Calculated properties

Calculations on RuMoNb2 (Fm-3m, #225) with mBEEF yield a calculated band gap of 0.00 eV.
With HISS, we obtain for Ga6Ir2CeLa (Amm2, #38) (-1% biaxial strain in the (001) plane) a calculated band gap of 0.00 eV.
Calculations on CsAcSe2 (P63/mmc) (-0.8% biaxial strain in the (11-20) plane) with DFT-HSE06 yield a calculated band gap of 3.30 eV.
With PBEsol+SOC, we obtain for WNbS3Te (P3m1) a calculated band gap of 0.00 eV.
With DFT-HSE06, we obtain for CuAgAl2Br8 (C2) a calculated band gap of 3.98 eV.
With DFT-HSE06, we obtain for Sc2SSe2 (Immm, #71) (+3% biaxial strain in the (001) plane) a calculated band gap of 1.56 eV.
With BLYP+D3(BJ), we obtain for CdZnSSe (Cm, #8) (-0.5% biaxial strain in the (001) plane) a calculated band gap of 1.17 eV. Experiment gives Cd0.5Zn0.5S0.5Se0.5 (wurtzite, P63mc) a band gap of 2.43 eV (film, 300 K, optical transmission).
With DFT-HSE06, we obtain for Nb3TaCu4O12 (C2, #5) a calculated band gap of 2.49 eV.
With LC-ωPBE, we obtain for ZnBeS2 (P-4m2, #115) a calculated band gap of 8.82 eV.
Calculations on double perovskite TaLa2NaO6 (+3% uniaxial strain along [100], other dimensions held) with DFT-HSE06 yield a calculated band gap of 5.69 eV.
Calculations on GaCuNiPd (I-4m2, #119) with HSE12 yield a calculated band gap of 0.00 eV.
With DFT-HSE06, we obtain for Pt3Ti5 (P-4m2, #115) a calculated band gap of 0.00 eV.
With r2SCAN+rVV10, we obtain for Ga4HgAs4Se (R3m, #160) a calculated band gap of 0.49 eV.
With DFT-HSE06, we obtain for IrLa2Ca (R3m, #160) (at 4 GPa) a calculated band gap of 0.00 eV.
Calculations on delafossite CuAlO2 (R-3m) with AM05 yield a calculated band gap of 1.94 eV.
Calculations on Al2Pt2La (P4/mmm, #123) with DFT-HSE06 yield a calculated band gap of 0.00 eV.